FeMn2Si2 in Immm | TM | magnetic moment 1.40 μB/atom
BaTiAs2O8 in P-3 | r²SCAN | volume 14.4 Å³/atom
AuCu3-type uranium trialuminide | TM (remark: not the ground state) | volume 19.0 Å³/atom [observed: volume 19.23 Å³/atom (diffraction)]
LiYRhSb in F-43m | SevenNet-0 (machine-learned potential) | bulk modulus 111 GPa
Sr2Ag2MnO2Se2 in I4/mmm | PET-OMat-S (machine-learned potential) | shear modulus (Hill average) 32.77 GPa | Young's modulus (Hill average) 83.60 GPa | elastic constant C11 117.6 GPa | elastic constant C12 55.22 GPa | elastic constant C13 37.06 GPa | elastic constant C33 80.80 GPa
Mg3FeO4 in Cmmm | PET-OMat-S (machine-learned potential) (remark: not the ground state) | bulk modulus 142 GPa [observed: Mg0.75Fe0.25O (alloy, Fm-3m): bulk modulus 160 GPa (300 K, spin-crossover EOS refit)]
In2ScAl5N8 in Cm | DD-r2SCANH | computed smallest direct gap 3.912 eV
C22H12N2O2S in P-1, at 1.5 GPa | HSE06+D3(BJ) (remark: doubtful) | hole mass (harmonic mean over directions) 5.291 m_e
manganese (Mn) in P6_3/mmc, P = 10 GPa, initial space group P63/mmc | WC | volume 10.1 Å³/atom [observed: Mn (I-43m) at ambient pressure: volume 12.20 Å³/atom (diffraction)]
C4OS5 in Pc | PET-MAD-S 1.6+D3(BJ) (machine-learned potential) | volume 18.1 Å³/atom [observed: volume 18.66 Å³/atom (294 K, diffraction)]
Ta7W in Cmmm | EAM (force field) | shear modulus (Hill average) 74.63 GPa | Young's modulus (Hill average) 199.5 GPa | Poisson's ratio (Hill average) 0.337 | longitudinal speed of sound in a polycrystal 4.219 km/s | transverse speed of sound in a polycrystal 2.093 km/s | elastic Debye temperature 268.5 K
Pt4NiCu5 in C2/m | EAM (force field) | bulk modulus 178 GPa
TlGaCl6 in C2 | r²SCAN | electron effective mass 0.96 m_e
CaAsP2 in P-1 | HSE | formation energy -0.63 eV/atom
SiH4 in C2/c | r2SCAN+D3(BJ) | onset of strong absorption (10 per μm) 7.234 eV | reflectance at 589 nm 5.795 % | refractive index at 589 nm 1.634 | extinction coefficient at 589 nm 0.000 | refractive index at 193 nm 2.089 | extinction coefficient at 193 nm 0.000
La3TiAl2O9 in P-3m1, 12 GPa | GGA-PBEsol | computed band gap 0.00 eV